First-principles data

| compound | symmetry | system | observed | functional | remark | result |
|---|---|---|---|---|---|---|
| tetragonal intermetallic RuFeAl2 | P4/mmm, no. 123 | under 6 GPa pressure | - | PBE | - | V/N 12.5 A^3/atom |
| CdHgSeTe | R3m | +0.5% uniaxial strain along [0001] | - | PBEsol | - | lattice parameter a 4.465 Å; lattice parameter c 21.95 Å; volumetric mass density 6.830 g cm⁻³; mean nearest-neighbour distance 2.689 Å; minimum distance from Se to its nearest neighbors 2.634 Å; longest Se bond length in the first coordination shell 2.707 Å |
| cubic Li6MgF8 (lithium magnesium fluoride) | Fm-3m, no. 225 | - | - | PBE | - | calculated energy gap 7.97 eV |
| trigonal MoSeS | P-3m1, no. 164 | (0001) in-plane biaxial strain of +1.6% | - | r²SCAN+D3(BJ) | - | V/N 19.6 A^3/atom |
| monoclinic Sc3Al2N5 (scandium aluminum nitride) | C2/m, no. 12 | ε_[100] = +0.75%, uniaxial | - | PBEsol | - | calculated energy gap 0.53 eV |
| cubic CaZrO3 | Pm-3m, no. 221 | under 1.5 GPa pressure | - | PBE0@PBE | - | calculated minimum direct energy gap 6.361 eV |
| In5AlN6 | P31m | - | - | LDA | - | V/N 14.1 A^3/atom |
| Ga5AlN6 | R3 | +0.5% uniaxial strain along [0001] | - | r²SCAN | - | hole eff. mass (directional harmonic avg.) 0.493 mₑ; ΔE vs. the undeformed cell 0.287 meV per atom; uniaxial normal stress (compression negative) 1.806 GPa |
| HfSn3O8 | C2/m | - | - | PBEsol | - | V/N 12.3 A^3/atom |
| monoclinic Ge4S2SeTe | Pm, no. 6 | (001) in-plane biaxial strain of +2% | - | LDA | - | hole eff. mass (directional harmonic avg.) 0.525 mₑ; ΔE vs. the undeformed cell 4.436 meV per atom; mean biaxial stress (tension positive) 1.695 GPa |
| CsPbCl2Br perovskite | P4/mmm, no. 123 | +2.4% (100) biaxial strain, out-of-plane dimension fixed | unstrained CsPbCl2Br (alloy, Pnma): band gap = 2.88 eV | PBE | - | calculated energy gap 2.00 eV |
| Al3N2As | Imm2 | - | - | PBEsol | - | ΔHf -0.91 eV/atom |
| trigonal In2Al5BN8 | P3m1, no. 156 | under 4.5 GPa pressure | - | HSE06@PBE | - | calculated energy gap 2.13 eV |
| B2 TiRu | Pm-3m | at 4 GPa | - | PBE | - | density of states N(E) averaged over approximately EF ± 0.2 eV 0.267 states/eV per atom; mean magnitude of the group velocity on the Fermi surface 6.704 10⁵ m/s |
| InGaSe2 | P-6m2 | - | - | r²SCAN+D3(BJ) | - | K0 32 GPa |
| trigonal Se | P3221 | -0.75% uniaxial strain along [11-20] | - | LDA | doubtful: it relaxed to a cell whose proportions differ from the given one's by over 8% | ΔE vs. the undeformed cell 0.157 meV per atom; uniaxial normal stress (compression negative) -0.288 GPa |